How well do first-principles methods describe Ca3Al2N4 (P212121)?

Volume: calculated: r2SCAN 13.62 Å³/atom | lab: 13.71 Å³/atom (293 K, diffraction)